LDA (VWN) predicts that LiZnP (F-43m) (at 4 GPa) has a hole mass (harmonic mean over directions) of 0.220 m_e. PBE+D3(BJ) predicts that K3Sb (P63/mmc) (remark: doubtful) has a hole mass (harmonic mean over directions) of 1.368 m_e. PBE gives ordered Mg0.75Zn0.25Se (Cm) a hole mass (harmonic mean over directions) of 0.453 m_e and an energy of mixing from ZnSe and MgSe in the P63mc structure of 10.53 meV/atom. Experimentally, ZnSe (F-43m) has a hole mass of 0.6 m_e (zincblende, 300 K), a shear modulus of 28.9 GPa (polycrystal, ultrasonic pulse-echo overlap), a Young's modulus of 75.4 GPa (polycrystal, ultrasonic pulse-echo overlap), a C11 of 81 GPa (cubic, 293 K) and a C12 of 48.8 GPa (cubic, 293 K). PBE gives ZnSe a hole mass (harmonic mean over directions) of 0.218 m_e, a shear modulus (Hill average) of 27.20 GPa, a Young's modulus (Hill average) of 70.41 GPa, an elastic constant C11 of 79.92 GPa and an elastic constant C12 of 45.65 GPa. Experimentally, unstrained ZnS (zincblende, F-43m) has a hole mass of 0.59 m_e (300 K). r²SCAN gives zinc-blende ZnS (uniaxial [110] strain of +2%) a hole mass (harmonic mean over directions) of 0.402 m_e, an energy relative to the unstrained cell of 2.172 meV/atom and a uniaxial stress, positive in tension of 1.876 GPa. PBE predicts that ZnSiN2 (R-3m) (+1.6% equibiaxial strain in (0001)) has a hole mass (harmonic mean over directions) of 0.689 m_e, an energy relative to the unstrained cell of 7.901 meV/atom and a mean in-plane stress, positive in tension of 8.914 GPa. r²SCAN gives ordered In0.5Sc0.5N (R3m) a hole mass (harmonic mean over directions) of 0.932 m_e. PBEsol gives ordered In0.25Ga0.5Al0.25P (P-4m2) a hole mass (harmonic mean over directions) of 0.227 m_e, a shear modulus (Hill average) of 44.68 GPa, a Young's modulus (Hill average) of 113.1 GPa, an elastic constant C11 of 148.4 GPa and an elastic constant C12 of 31.77 GPa.